## β-Al2TiO5 in Cmcm
r2SCAN results
bulk modulus B_0: 203 GPa

## NiS3O9 in Cc
r²SCAN+U results
bulk modulus B_0: 30 GPa

## Cd2SiO4 (cadmium orthosilicate) in #62
r2SCAN results
bulk modulus B_0: 71 GPa
measured: Cd2SiO4 (Fddd): bulk modulus = 119.2 GPa (single crystal, 298 K, single-crystal X-ray diffraction in a diamond-anvil cell to 9.51 GPa)

## Y-Co compound Y3Co4 in #71
r2SCAN results
bulk modulus B_0: 85 GPa

## PaRu2 in Cmmm
r2SCAN results
bulk modulus B_0: 193 GPa

## tetragonal tungsten disilicide in #139
r2SCAN results
bulk modulus B_0: 235 GPa
measured: bulk modulus = 222 GPa

## CaGeSe2 in #6
r²SCAN+rVV10 results
bulk modulus B_0: 43 GPa

## Ca-Gd-Bi compound Ca3Gd2Bi3 in #193
r2SCAN results
bulk modulus B_0: 41 GPa

## Li2Cr2(PO4)3 in #2
r²SCAN+rVV10 results
bulk modulus B_0: 97 GPa

## Heusler Rh2CuSn in #225
r2SCAN results
bulk modulus B_0: 200 GPa

## La2ON in R-3m
r2SCAN results
bulk modulus B_0: 132 GPa

## MgAl2Se4 in R-3m
r²SCAN+rVV10 results
bulk modulus B_0: 37 GPa

## Fe-Rh compound FeRh3 in #194
r2SCAN results
bulk modulus B_0: 243 GPa

## terbium nickel silicide TbNi2Si2 in #139
r2SCAN results
bulk modulus B_0: 147 GPa

## CsBaCoF6 in F-43m
r²SCAN+U results
bulk modulus B_0: 42 GPa

## CaAgPO4 in #63
r2SCAN results
bulk modulus B_0: 103 GPa